DFT results

V2CN [P-3m1], spins ferromagnetic by GGA-PBEsol → a 2.775 Å, lattice parameter c 10.49 Å, ρ 6.073 g/cm3, average nearest-neighbor distance 2.067 Å
VMn [Pm-3m] by GGA-PBEsol → a 2.837 Å, ρ 7.698 g/cm3, average nearest-neighbor distance 2.457 Å; vs lab value: a = 2.9 Å (diffraction)
SnSi<sub>2</sub>O<sub>6</sub> [C222], +3% uniaxial strain parallel to [010] by rigid-ion Morse (force field) → strain energy 3.319 meV/atom, uniaxial normal stress (compression negative) 2.245 GPa
tausonite (SrTiO<sub>3</sub>), -2% uniaxial strain parallel to [110] by PW91 → volume per atom 12.1 A^3/atom; vs lab value: unstrained SrTiO3 (Pm-3m): volume 11.91 Å³/atom (diffraction)
ordered In<sub>0.5</sub>Ga<sub>0.5</sub>P [P3m1] by GGA-PBEsol → min. optical phonon freq. at Γ (imag. as negative) 59.99 cm^-1
antiperovskite Fe<sub>3</sub>GaN, ferromagnetically ordered by revPBE (remark: doubtful: the average over energy may be far from the value at the Fermi level itself, and can even change the other way) → N(E) within ~0.4 eV of E<sub>F</sub> 0.836 states/eV per atom
RuAg [P4/mmm], cell parameters taken from RuIr by GGA-PBEsol → min. optical phonon freq. at Γ (imag. as negative) 199.4 cm^-1
HfTi2MoSi4 [Pmm2] by GGA-PBEsol → ΔE<sub>f</sub> -0.48 eV atom⁻¹
Mg<sub>3</sub>P<sub>2</sub> [P-3m1] by PET-MAD-S 1.6 (machine-learned potential) → isotropic shear modulus μ (Hill approximation) 34.81 GPa, E<sub>VRH</sub> 88.79 GPa, elastic stiffness coefficient c<sub>11</sub> 131.2 GPa, elastic stiffness coefficient c<sub>12</sub> 51.39 GPa, elastic stiffness coefficient c<sub>13</sub> 31.02 GPa, elastic stiffness coefficient c<sub>33</sub> 110.0 GPa
AlTaTe<sub>4</sub> [P-6m2] by PBE+D3(BJ) → ρ 7.693 g/cm3, average nearest-neighbor distance 2.786 Å, a 3.730 Å, lattice parameter c 25.73 Å, mean distance d<sub>avg</sub> of the 3 nearest atoms from the Te site 2.786 Å
Co2FeCd [Fm-3m] by revPBE → volume per atom 13.6 A^3/atom
Cs<sub>5</sub>Mn<sub>3</sub>O<sub>6</sub> [I-42d] by r²SCAN → maximum local spin moment 4.280 μB
GeSc<sub>2</sub>Se<sub>2</sub>Te<sub>2</sub> [Imm2] by GGA-PBEsol (remark: doubtful: the gap is so narrow that the bands may be inverted) → electron effective mass 0.39 mₑ
Bi<sub>2</sub>S<sub>3</sub>, free-standing 2D crystal by HSE → calculated lowest direct bandgap 2.036 eV
SrScCu<sub>10</sub> [P6/mmm] by SevenNet-0 (machine-learned potential) → isotropic shear modulus μ (Hill approximation) 34.70 GPa, E<sub>VRH</sub> 93.56 GPa, elastic stiffness coefficient c<sub>11</sub> 144.0 GPa, elastic stiffness coefficient c<sub>12</sub> 78.82 GPa, elastic stiffness coefficient c<sub>13</sub> 75.76 GPa, elastic stiffness coefficient c<sub>33</sub> 179.0 GPa
B<sub>3</sub>NP<sub>2</sub> [Imm2] by PET-OMAD-S (machine-learned potential) → Θ<sub>D</sub> (elastic) 1126 K
Sn3N4 [P31c] by PET-MAD-S 1.6 (machine-learned potential) → volume per atom 17.0 A^3/atom
Ga<sub>5</sub>InN<sub>6</sub> [R3] by GGA-PBEsol → min. optical phonon freq. at Γ (imag. as negative) 120.5 cm^-1
vacancy-ordered double perovskite Cs<sub>2</sub>SnCl<sub>6</sub> [Fm-3m] by HSE06@PBE → calculated bandgap 3.97 eV; vs lab value: optical gap 3.97 eV (cubic vacancy-ordered double perovskite, powder, UV-visible reflectance/absorption)
Cd<sub>5</sub>Al<sub>3</sub> [Amm2] by GGA-PBEsol → volume per atom 20.0 A^3/atom
ordered InP<sub>0.25</sub>As<sub>0.75</sub> [Pmm2] by r²SCAN → isotropic shear modulus μ (Hill approximation) 30.45 GPa, E<sub>VRH</sub> 78.27 GPa, ν<sub>VRH</sub> 0.285, estimated Vickers hardness (empirical correlation) 4.598 GPa, polycrystalline longitudinal elastic wave velocity v<sub>l</sub> 4.353 km/s
ordered MnSe<sub>0.5</sub>Te<sub>0.5</sub> [P3m1] by MACE-MPA-0 (machine-learned potential) (remark: not the ground state) → ΔE<sub>f</sub> -0.27 eV atom⁻¹
SrCaHf<sub>2</sub>O<sub>6</sub> [P4/mmm] by GGA-PBEsol → ρ 7.103 g/cm3, average nearest-neighbor distance 2.208 Å, a 5.769 Å, lattice parameter c 4.079 Å, mean distance d<sub>avg</sub> of the 6 nearest atoms from the Hf site 2.040 Å
BiSb [P6<sub>3</sub>/mmc] by HSE → calculated bandgap 0.00 eV